First-principles data

Compound, Symmetry, Case, experiment, Functional, Remark, Result
monoclinic KO₃Ru, P2₁/c, biaxially strained by -0.5% in the (001) plane, -, HSE06, -, volume 20 Å³ per atom
Co5Al6, Immm, -0.8% uniaxial strain along [100], -, MEAM (force field), -, "energy relative to the unstrained cell 0.642 meV/atom; uniaxial stress, positive in tension -2.067 GPa"
LuFeNS, P4/mmm, -, -, PBEsol, not the ground state, theoretical band gap 0.0 eV
ScAgSe2, P-3m1, +2.25% biaxial strain in the (10-10) plane, -, HSE12, -, theoretical band gap 1.7 eV
trigonal AlO₈RbSe₂, P3̄m1, at a pressure of 4 GPa, -, PBEsol, -, volume 14 Å³ per atom
CsScTe2, Ama2, on the lattice of CsAlTe2, -, HSE06, -, mean distance to the nearest neighbour 3.034 Å; mean distance from the Sc site to its 4 nearest neighbours 2.759 Å
1T-PdSe₂, -, [11̄00] axis strained uniaxially by -1%, -, r2SCAN, -, mean transverse strain 0.447 %
SnSi5, P-3m1, -, -, LAK, -, density of states within about 0.4 eV of the Fermi level 0.194 states/eV per atom
tetragonal Ag₅Li₃, P4/mmm, -, -, PET-MAD-S 1.6 (machine-learned potential), -, volume 18 Å³ per atom
C8O4Se2, Pnnm, at 2 GPa, C8O4Se2 (Pnnm) at ambient pressure: volume 15.39 Å³/atom (diffraction), r²SCAN+D3(BJ), -, volume 13 Å³ per atom
hexagonal S₂W, P6̄m2, -, -, HSE06+D3, -, mean electron effective mass 0.59 electron masses
hexagonal BaHgSi, P6₃/mmc, -, -, HSE06, -, density of states within about 0.2 eV of the Fermi level 0.155 states/eV per atom
rhombohedral OScSi, R3̄m, -, -, r2SCAN, -, hole mass (harmonic mean over directions) 0.864 m_e
Ag3PS4, I-42m, -3% biaxial strain in the (001) plane, "unstrained Ag3PS4 (Pmn21): band gap 2.43 eV (powder, diffuse reflectance)", GW (G0W0 from HSE06), -, theoretical band gap 2.4 eV
monoclinic AsCaCuLaP, Cm, -, -, PET-OMAD-S (machine-learned potential), -, lowest optical phonon at the zone centre (negative if imaginary) 55.69 cm⁻¹
rhombohedral Bi₂CaGeO₆, R3, -, -, GW (G0W0 from HSE06), -, theoretical smallest direct gap 4.514 eV; median energy of the optical transitions 7.642 eV
orthorhombic Fe₃Ga₂Mn₃, Pmmm, -, -, PBEsol, doubtful, extinction coefficient at 589 nm 3.883; extinction coefficient at 193 nm 1.946
MnIrCoAl, P4/nmm, +2.4% uniaxial strain along [001], -, PBEsol+DMFT, -, largest lasting moment of a d shell in the paramagnet 3.479 μB; largest instantaneous moment of a d shell 3.661 μB
tetragonal FeGe₃Ir₄Sr₂, P4̄m2, -, -, vdW-DF-C09, -, net magnetic moment 0.3 μB per atom
orthorhombic CuPPdSSe, Cmc2₁, -, -, PBEsol+DMFT, -, theoretical band gap 0.0 eV
trigonal Co₂Ga₂Sn, P3̄m1, -, -, HSE12, -, density of states within about 0.2 eV of the Fermi level 0.394 states/eV per atom; shear modulus (Hill average) 64.37 GPa; Young's modulus (Hill average) 169.4 GPa; elastic constant C11 245.9 GPa; elastic constant C12 109.4 GPa; elastic constant C13 90.97 GPa
TiIrCo4, F-43m, +2.4% uniaxial strain along [001], -, PBEsol, -, net magnetic moment 1.0 μB per atom
Hf6Sn2As, P-62m, -, -, r²SCAN+SOC, -, volume 21 Å³ per atom
γ-BrCu, F4̄3m, -, "longitudinal speed of sound 3.33 km/s (single crystal, low temperature, resonant Brillouin scattering), Debye temperature 207 K (300 K)", LDA+U, -, Poisson's ratio (Hill average) 0.397; longitudinal speed of sound in a polycrystal 3.657 km/s; transverse speed of sound in a polycrystal 1.514 km/s; elastic Debye temperature 183.1 K